Calculated properties

formula, space group, system, functional, remark, result, experiment
cubic double perovskite Ba₂CaOsO₆, -, at p = 12 GPa, TPSS, -, magnetic moment per atom 0.19 μB per atom, -
rhombohedral InSbNi₂O₆, "R3, no. 146", -, r²SCAN, -, average volume per atom 11.0 Å³/atom, -
orthorhombic CrWN₂, "Imm2, no. 44", -, PET-OMat-S (machine-learned potential), -, E_f -0.45 eV/atom, -
Sn₃PbO₄, -, "sheet, uniaxial strain ε_yy = +0.8%, y in-plane and ⊥ shortest lattice vector", rSCAN, doubtful, electron affinity 2.71 eV, -
GeSb2STe3, -, "sheet, -0.8% uniaxial strain along a shortest lattice vector", HSE, doubtful, electron affinity 4.07 eV, -
tetragonal PbZrO₃, "I4/m, no. 87", -, r²SCAN+rVV10, -, average volume per atom 16.8 Å³/atom, "PbZrO3 (Pbam): volume 14.25 Å³/atom (300 K, diffraction)"
HfSnO4, R-3m, -, SevenNet-l3i5 (machine-learned potential), -, average volume per atom 11.2 Å³/atom, -
rhombohedral ScInO₃, "R32, no. 155", "(0001) in-plane biaxial strain of +2%, no out-of-plane cell relaxation", r²SCAN, -, electron band mass 0.36 mₑ, -
trigonal ordered HfS₀.₅SeTe₀.₅, "P3m1, no. 156", shear strain of +3.38% between the [112̄0] and [0001] directions, r²SCAN+D3(BJ), -, calculated energy band gap 0.00 eV, -
orthorhombic HfNbO₄, "Pmn2₁, no. 31", -, vdW-DF2, -, "near-Fermi-level density of states (DOS, window half-width ≈ 0.4 eV) 0.500 states/eV per atom", -
MgSiO3, R3c, -, HSE06@PBE, -, calculated energy band gap 7.55 eV, "MgSiO3 (enstatite, Pbca): band gap 8.8 eV (300 K, normal-incidence specular reflectance)"
rhombohedral Sc₂Ni₂SnTe, "R3m, no. 160", -, LDA, doubtful: the gap is so narrow that the bands may be inverted, electron band mass 0.75 mₑ, -
CuPt-ordered In₀.₅Ga₀.₅Sb, -, biaxially strained by -0.75% in the (0001) plane, GGA-PBEsol, -, energy relative to the unstrained structure 1.162 meV atom⁻¹; half-trace of the in-plane stress tensor (compression negative) -0.749 GPa, -
orthorhombic Al₃B₄N₆P, "Imm2, no. 44", biaxially strained by +2% in the (100) plane, MACE-MPA-0 (machine-learned potential), -, average volume per atom 8.9 Å³/atom, -
rhombohedral BaAl₂ZrO₆, "R32, no. 155", -, rigid-ion Morse (force field), -, average volume per atom 10.9 Å³/atom, -
cubic GeSb, "Fm3̄m, no. 225", keeping the SnSb lattice, GGA-PBEsol, -, K_0 27 GPa, -
rhombohedral RuFe, "R3̄m, no. 166", -, GGA-PBEsol, not the ground state, magnetic moment per atom 0.73 μB per atom, -
rhombohedral ordered Mg₀.₅Zn₀.₅O, "R3m, no. 160", -, GGA-PBE, -, static ε_r 7.8, -
Mg2ScPO2, I4/mmm, -, GGA-PBEsol, -, E_f -2.22 eV/atom, -
orthorhombic TaNbCN, "Pmm2, no. 25", -, GGA-PBEsol, doubtful: it includes the strain energy of another functional's geometry, E_f -0.95 eV/atom, -
orthorhombic Sn₂ZnO₃, "Cmm2, no. 35", at p = 9 GPa, r²SCAN+D3(BJ), -, a-axis length 5.230 angstrom; b lattice parameter 15.71 angstrom; c-axis lattice parameter 4.136 angstrom; mass per unit volume 6.858 g/cc; average distance from each atom to its closest neighbor 2.046 angstrom; minimum distance from Sn to its nearest neighbors 2.149 angstrom, -
In4GaAl2P7, R3m, -, GFN1-xTB (tight binding), -, average volume per atom 24.2 Å³/atom, -
Cu, -, -, WC, doubtful, Voigt–Reuss–Hill shear modulus 58.61 GPa; VRH Young's modulus 158.6 GPa; stiffness matrix element C11 219.6 GPa; stiffness matrix element C12 159.0 GPa; stiffness matrix element C44 90.97 GPa; Poisson's ratio (Hill) 0.352, "shear modulus 48.3 GPa (fcc), Young's modulus 130 GPa (soft), C11 168 GPa (fcc, single crystal, 298 K), C12 121.4 GPa (fcc), C44 75.4 GPa (cubic, single crystal, 298 K), Poisson's ratio 0.34 (polycrystal, 295 K)"
HfTa2NbN4, P-6m2, P-6m2 order with 20% unlike pairs, LDA, doubtful: it includes the strain energy of another functional's geometry, ΔE relative to the P3m1 ordered structure (20% unlike pairs) 3.686 meV atom⁻¹, -
tetragonal VO₂, "I4/m, no. 87", at p = 5 GPa, HSE03, -, magnetic moment per atom 0.33 μB per atom, -
trigonal ordered Zr₀.₅Ti₀.₅S₂, "P3̄m1, no. 164", biaxially strained by +2.4% in the (0001) plane, HSE, "doubtful: the step to a band edge, which was taken from another method's bands, may not hold here", calculated energy band gap 0.86 eV, -
CaCu5-type YCu₅, -, biaxially strained by -1.5% in the (0001) plane, GGA-PBEsol, -, energy relative to the unstrained structure 4.494 meV atom⁻¹; half-trace of the in-plane stress tensor (compression negative) -3.042 GPa, -
tetragonal BaAl₂SnO₆, "I4̄2m, no. 121", -, PBE0@PBE, -, calculated energy band gap 3.04 eV, -
orthorhombic ordered Ta₀.₅Nb₀.₅As₀.₅P₀.₅, "Imm2, no. 44", biaxially strained by -0.5% in the (100) plane, GGA-PBE, -, average volume per atom 16.7 Å³/atom, -
rhombohedral ordered In₀.₂Ga₀.₈P₀.₆As₀.₄, "R3m, no. 160", under uniaxial strain of +3% in the [0001] direction, GGA-PBE, -, calculated energy band gap 0.00 eV, -
monoclinic MnFePd₃Pt₃, "P2/m, no. 10", keeping the MnFePd₃Ni₃ lattice, LDA, -, calculated energy band gap 0.00 eV, -
tetragonal HfWO₅, "I4mm, no. 107", at p = 20 GPa, GGA-PBE, -, calculated min. direct gap 1.404 eV, -